{"compound": "SiOs", "space_group": "Pm-3m", "method": "rev-vdW-DF2", "polycrystalline Poisson's ratio ν (Hill average)": 0.305, "polycrystalline longitudinal sound velocity [km s⁻¹]": 5.728, "transverse acoustic velocity vT in polycrystalline form [km s⁻¹]": 3.035, "θD from elastic constants [K]": 430.5}
{"compound": "c-BAs", "experiment": "Poisson's ratio = 0.22 (cubic), Debye temperature = 800 K (zincblende)", "method": "PET-OMAD-S (machine-learned potential)", "polycrystalline Poisson's ratio ν (Hill average)": 0.182, "polycrystalline longitudinal sound velocity [km s⁻¹]": 7.289, "transverse acoustic velocity vT in polycrystalline form [km s⁻¹]": 4.543, "θD from elastic constants [K]": 623.8}
{"compound": "C15 TaV2", "space_group": "Fd-3m", "experiment": "Poisson's ratio = 0.375 (300 K, resonant ultrasound spectroscopy), Debye temperature = 295 K (polycrystal, from elastic constants, resonant ultrasound spectroscopy)", "method": "DFT (PBEsol)", "polycrystalline Poisson's ratio ν (Hill average)": 0.410, "polycrystalline longitudinal sound velocity [km s⁻¹]": 4.983, "transverse acoustic velocity vT in polycrystalline form [km s⁻¹]": 1.944, "θD from elastic constants [K]": 268.5}
{"compound": "hawleyite (CdS)", "experiment": "CdS (P63mc): longitudinal speed of sound = 4.25 km/s (single crystal, low temperature, resonant Brillouin scattering), Debye temperature = 215 K (from elastic constants, low-temperature limit, T = 0); CdS (hexagonal, P63mc): Poisson's ratio = 0.38 (293 K, polycrystal average from single-crystal data); CdS (wurtzite, P63mc): transverse speed of sound = 1.84 km/s", "method": "PET-OMAD-S (machine-learned potential)", "polycrystalline Poisson's ratio ν (Hill average)": 0.374, "polycrystalline longitudinal sound velocity [km s⁻¹]": 4.116, "transverse acoustic velocity vT in polycrystalline form [km s⁻¹]": 1.849, "θD from elastic constants [K]": 213.1}
{"compound": "half-Heusler LuNiSb", "space_group": "F-43m", "experiment": "longitudinal speed of sound = 4.5 km/s (polycrystal, 295 K, ultrasonic pulse measurement), transverse speed of sound = 2.585 km/s (polycrystal, 295 K, ultrasonic pulse measurement)", "method": "DFT (PBEsol)", "polycrystalline Poisson's ratio ν (Hill average)": 0.240, "polycrystalline longitudinal sound velocity [km s⁻¹]": 4.450, "transverse acoustic velocity vT in polycrystalline form [km s⁻¹]": 2.603, "θD from elastic constants [K]": 318.2}
{"compound": "ordered Ta0.5Nb0.5Mo", "space_group": "P2/m", "method": "DFT (PBEsol)", "polycrystalline Poisson's ratio ν (Hill average)": 0.348, "polycrystalline longitudinal sound velocity [km s⁻¹]": 5.384, "transverse acoustic velocity vT in polycrystalline form [km s⁻¹]": 2.597, "θD from elastic constants [K]": 342.6}
{"compound": "Pb3Ca", "space_group": "Pm-3m", "method": "DFT (PBEsol)", "polycrystalline Poisson's ratio ν (Hill average)": 0.311, "polycrystalline longitudinal sound velocity [km s⁻¹]": 2.691, "transverse acoustic velocity vT in polycrystalline form [km s⁻¹]": 1.410, "θD from elastic constants [K]": 153.4}
{"compound": "NaCl-type LiI", "experiment": "Poisson's ratio = 0.264 (single crystal, 300 K), longitudinal speed of sound = 2.85 km/s (298 K), transverse speed of sound = 1.609 km/s (NaCl structure, polycrystal, derived from elastic constants and density, VRH average), Debye temperature = 176 K (from elastic constants)", "method": "PET-OMAD-S (machine-learned potential)", "polycrystalline Poisson's ratio ν (Hill average)": 0.220, "polycrystalline longitudinal sound velocity [km s⁻¹]": 3.102, "transverse acoustic velocity vT in polycrystalline form [km s⁻¹]": 1.859, "θD from elastic constants [K]": 207.7}
{"compound": "PtIrMoW", "space_group": "Pmm2", "method": "DFT (PBEsol)", "polycrystalline Poisson's ratio ν (Hill average)": 0.260, "polycrystalline longitudinal sound velocity [km s⁻¹]": 5.618, "transverse acoustic velocity vT in polycrystalline form [km s⁻¹]": 3.201, "θD from elastic constants [K]": 431.8}
{"compound": "vacancy-ordered double perovskite SnCs2Cl6", "method": "DFT (PBEsol)", "polycrystalline Poisson's ratio ν (Hill average)": 0.266, "polycrystalline longitudinal sound velocity [km s⁻¹]": 2.316, "transverse acoustic velocity vT in polycrystalline form [km s⁻¹]": 1.307, "θD from elastic constants [K]": 138.2}
{"compound": "WSTe", "space_group": "F-43m", "method": "DFT (PBEsol)", "polycrystalline Poisson's ratio ν (Hill average)": 0.405, "polycrystalline longitudinal sound velocity [km s⁻¹]": 3.154, "transverse acoustic velocity vT in polycrystalline form [km s⁻¹]": 1.263, "θD from elastic constants [K]": 152.4}
{"compound": "rock-salt TiN", "space_group": "Fm-3m", "experiment": "Poisson's ratio = 0.19 (cubic), longitudinal speed of sound = 9.4 km/s (Brillouin scattering), transverse speed of sound = 5.72 km/s (Brillouin scattering), Debye temperature = 650 K", "method": "DFT (PBEsol)", "polycrystalline Poisson's ratio ν (Hill average)": 0.241, "polycrystalline longitudinal sound velocity [km s⁻¹]": 9.983, "transverse acoustic velocity vT in polycrystalline form [km s⁻¹]": 5.832, "θD from elastic constants [K]": 915.5}